compound	space group	system	method	remark	result	measured
hexagonal WO3	P6/mmm	-	DFT (LDA)	-	G_Hill 120.7 GPa; modulus of elasticity (Hill average) 299.6 GPa; elastic stiffness constant C11 405.2 GPa; elastic stiffness constant C12 93.00 GPa; elastic stiffness constant C13 31.80 GPa	-
Li2TiGeO5	P4/nmm	at 15 GPa	DFT-PBEsol	doubtful	conduction-band effective mass 2.32 mₑ	-
trigonal ordered HgS0.5Te0.5	P3m1	-	Stillinger-Weber (force field)	-	lowest optical-branch frequency at the BZ center (negative for an imaginary mode) 45.10 1/cm	-
PTeAsSe2	-	two-dimensional structure, uniaxial strain εyy = +1.5%, y in-plane and ⊥ shortest lattice vector	MACE-MPA-0 (machine-learned potential)	doubtful: it relaxed to a cell whose proportions differ from the given one's by over 8%	E(ε) − E(0) 0.119 meV per atom; uniaxial stress as force per unit width (positive for tension) 0.034 N/m	-
ZrTiN2	P4/mmm	-	PET-OMat-S (machine-learned potential)	-	G_Hill 134.9 GPa; modulus of elasticity (Hill average) 343.9 GPa; elastic stiffness constant C11 426.4 GPa; elastic stiffness constant C12 202.1 GPa; elastic stiffness constant C13 133.4 GPa; elastic stiffness constant C33 503.7 GPa	-
monoclinic GeSi5C5Sn	Cm	sheared by +3.6% between the [100] and [010] axes	DFT-PBEsol	-	electronic density of states near the Fermi level (within about 0.4 eV) 0.094 states/eV per atom; E(ε) − E(0) 4.450 meV per atom; shear component of the stress tensor 3.232 GPa	-
C15 Au2Pb	-	-	DFT (LDA)	-	lowest optical-branch frequency at the BZ center (negative for an imaginary mode) -36.37 1/cm	-
tetragonal Ge5HfN8	I-4	-	DFT-PBE	-	computed electronic band gap 1.16 eV	-
orthorhombic TiWSi4	Amm2	-	DFT-r2SCAN	-	electronic density of states near the Fermi level (within about 0.2 eV) 0.532 states/eV per atom	-
orthorhombic tridymite (SiO2)	C2221	+2% biaxial strain in the (001) plane	DFT-r2SCAN	-	atomic volume 15.5 Å³/atom	unstrained SiO2 (C2221): volume 15.08 Å³/atom (diffraction)
LuOs2Si2	I4/mmm	on the lattice of LaOs2Si2	DFT-PBE	-	electronic density of states near the Fermi level (within about 0.2 eV) 0.647 states/eV per atom; free-carrier plasma energy averaged over all directions 4.325 eV; free-carrier plasma energy in the ab plane 4.017 eV; Drude ħω_p (c-axis component) 4.884 eV; ρ × λ (directional average) 12.72 10⁻¹⁶ Ω m²; in-plane ρλ product 14.66 10⁻¹⁶ Ω m²	-
hexagonal AlBNAs	P-6m2	biaxial ε∥ = +1%, (0001) plane	PBE+D3(BJ)	-	strain perpendicular to the (0001) plane -0.303 %	-
HfMoSi	Pnma	-	DFT (LDA)	-	electronic density of states near the Fermi level (within about 0.4 eV) 0.438 states/eV per atom	-
triclinic SnGeSi2O8	P1	biaxial ε∥ = -1.5%, (001) plane	DFT-r2SCAN	-	E(ε) − E(0) 1.684 meV per atom; avg. in-plane stress (+ = tension) -0.816 GPa	-
orthorhombic CoAgCu2	Pmm2	-	DFT-PBEsol	-	electronic density of states near the Fermi level (within about 0.2 eV) 0.886 states/eV per atom; average electron speed at the Fermi level 2.941 10⁵ m/s; spin polarisation near the Fermi level -62.18 %; maximum atom-resolved spin moment 1.609 μ_B	-
trigonal ordered AlP0.5As0.5	P3m1	biaxial ε∥ = -2%, (0001) plane	DFT-r2SCAN	-	E(ε) − E(0) 10.47 meV per atom; avg. in-plane stress (+ = tension) -3.977 GPa	-